DFT results

* ordered Ba$_{0.5}$Ca$_{0.5}$As (P$\bar{6}$m2, no. 187): PBEsol+D3 computed E$_{LUMO}$ − E$_{HOMO}$ 0.000 eV
* WMoSSe$_2$Te (P3m1, no. 156), neutral Se-on-Te antisite ($\mathrm{Se_{Te}}$) (site 1 of 2), 48 atoms per supercell: optB88-vdW computed E$_{LUMO}$ − E$_{HOMO}$ 0.000 eV
* In$_3$PAsSb (Pm, no. 6), neutral P-on-As antisite ($\mathrm{P_{As}}$) (site 2 of 2), 24 atoms per supercell: r2SCANh (remark: doubtful) computed E$_{LUMO}$ − E$_{HOMO}$ 0.199 eV
* ordered GaAs$_{0.8}$Sb$_{0.2}$ (Cm, no. 8): PBEsol computed E$_{LUMO}$ − E$_{HOMO}$ 0.000 eV
* Sr$_2$RuAgO$_6$ (R3, no. 146), Cs replacing Sr ($\mathrm{Cs_{Sr}}$) (6-fold site), on 1 of 8 sublattice sites: optPBE-vdW computed E$_{LUMO}$ − E$_{HOMO}$ 0.000 eV
* Cd9Al2Zn13O24 (P3), far pair: SOGGA (remark: doubtful: the moment doesn't fit the electron count, so bands are partly filled on this k-mesh) computed E$_{LUMO}$ − E$_{HOMO}$ 0.000 eV
* MgCdSe2 (P-4m2), Bi substituting for Se, 1 in 16: DD-RSH-CAM computed E$_{LUMO}$ − E$_{HOMO}$ 1.398 eV, total magnetic moment per cell 1 μB, maximum local spin moment 0.321 μB
* YScCu$_2$O$_4$ (P$\bar{3}$m1, no. 164), Ni replacing Cu ($\mathrm{Ni_{Cu}}$), on 1 of 8 sublattice sites: B1WC computed E$_{LUMO}$ − E$_{HOMO}$ 2.858 eV, total magnetic moment per cell 1 μB, maximum local spin moment 0.957 μB
* Bi$_2$STeCl$_2$ (P3m1, no. 156), O replacing Cl ($\mathrm{O_{Cl}}$) (site 1 of 2), on 1 of 8 sublattice sites: B3LYP computed E$_{LUMO}$ − E$_{HOMO}$ 0.000 eV
* zinc-blende GaSb (F-43m), Pt substituting for Ga, 1 in 16: HSE06 computed E$_{LUMO}$ − E$_{HOMO}$ 0.000 eV
* TiSi2-type RuAl$_2$, Ti replacing Ru ($\mathrm{Ti_{Ru}}$), on 1 of 8 sublattice sites: r2SCAN (remark: doubtful: the moment doesn't fit the electron count, so bands are partly filled on this k-mesh) computed E$_{LUMO}$ − E$_{HOMO}$ 0.000 eV
* sinoite (Si$_2$N$_2$O), Pt replacing Si ($\mathrm{Pt_{Si}}$), on 1 of 16 sublattice sites: evGW@r2SCAN computed E$_{LUMO}$ − E$_{HOMO}$ 3.348 eV
* Hg$_3$Zn$_5$S$_4$Te$_4$ (Pm, no. 6): r2SCAN+rVV10+SOC computed E$_{LUMO}$ − E$_{HOMO}$ 0.000 eV
* Ge3Si5 (P-4m2), neutral Si vacancy (next to 4 Si), 32-atom cell: HSE06 computed E$_{LUMO}$ − E$_{HOMO}$ 0.000 eV
* delafossite YCuO2 (R-3m), Hg substituting for Cu, 1 in 7: r2SCAN computed E$_{LUMO}$ − E$_{HOMO}$ 0.293 eV
* Sc$_2$BiSbTe$_6$ (Cm, no. 8), neutral interstitial Sc ($\mathrm{Sc_{i}}$), 30 atoms per supercell: SCAN+rVV10 (remark: doubtful: the moment doesn't fit the electron count, so bands are partly filled on this k-mesh) computed E$_{LUMO}$ − E$_{HOMO}$ 0.000 eV
* Li$_2$Sb (P$\bar{6}$2c, no. 190), As replacing Sb ($\mathrm{As_{Sb}}$) (11-fold site), on 1 of 12 sublattice sites: PBEsol computed E$_{LUMO}$ − E$_{HOMO}$ 0.000 eV
* ordered In$_{0.5}$Ga$_{0.5}$Se (Pmma, no. 51), Pb replacing In ($\mathrm{Pb_{In}}$), on 1 of 8 sublattice sites: HSE06+D3(BJ) computed E$_{LUMO}$ − E$_{HOMO}$ 0.000 eV
* cubic perovskite KUO$_3$: HSE06 computed E$_{LUMO}$ − E$_{HOMO}$ 3.448 eV, maximum local spin moment 1.067 μB [lab value: ordered moment = 0.2 μB (for U, low-temperature neutron powder diffraction)]
* YAgSSe (R$\bar{3}$m, no. 166), P replacing S ($\mathrm{P_{S}}$), on 1 of 8 sublattice sites: PBEsol0 computed E$_{LUMO}$ − E$_{HOMO}$ 1.371 eV, total magnetic moment per cell 0.999 μB, maximum local spin moment 0.254 μB
* MgZn$_2$O$_3$ (Cc, no. 9), N replacing O ($\mathrm{N_{O}}$) (site 1 of 3), on 1 of 18 sublattice sites: HSE06 computed E$_{LUMO}$ − E$_{HOMO}$ 1.979 eV, total magnetic moment per cell 1 μB, maximum local spin moment 0.663 μB
* wurtzite MgSe (P63mc), C substituting for Se, 1 in 24: r2SCAN (remark: doubtful: the run may have ended in a false, metastable or unconverged electronic or spin state) computed E$_{LUMO}$ − E$_{HOMO}$ 0.000 eV
* H$_2$Cu$_3$O$_2$F$_4$ (P2$_1$/c, no. 14), neutral missing Cu atom ($\mathrm{V_{Cu}}$) (site 2 of 2), 44 atoms per supercell: HSE06 (remark: not the ground state) computed E$_{LUMO}$ − E$_{HOMO}$ 1.881 eV, total magnetic moment per cell 11 μB, maximum local spin moment 1.223 μB
* CoGeTe (Pbca, no. 61), neutral missing Ge atom ($\mathrm{V_{Ge}}$), 24 atoms per supercell: optPBE-vdW (remark: doubtful: the moment doesn't fit the electron count, so bands are partly filled on this k-mesh) computed E$_{LUMO}$ − E$_{HOMO}$ 0.000 eV